Calculated properties

Q: What does revPBE give for chalcopyrite ZnSiP2 in I-42d?
A: The heat of formation is -0.3 eV/atom.
When it is measured, the formation enthalpy is -123.9 kJ/mol, or -0.321 eV/atom.

Q: What does revPBE+D3 give for geikielite (MgTiO3) in R-3 (remark: without LO-TO splitting)?
A: The maximum zone-center phonon frequency (no LO-TO splitting) is 711 cm⁻¹.
In experiments on MgTiO3 (R-3), the highest zone-centre phonon is 714 cm⁻¹ (powder, 293 K, Raman spectroscopy).

Task: estimate the OFR2 result for defect chalcopyrite zinc gallium selenide.
Answer: cell volume per atom 24 Å³/atom

Q: What does r2SCAN0 give for LaPdBi in F-43m?
A: The heat of formation is -1.3 eV/atom.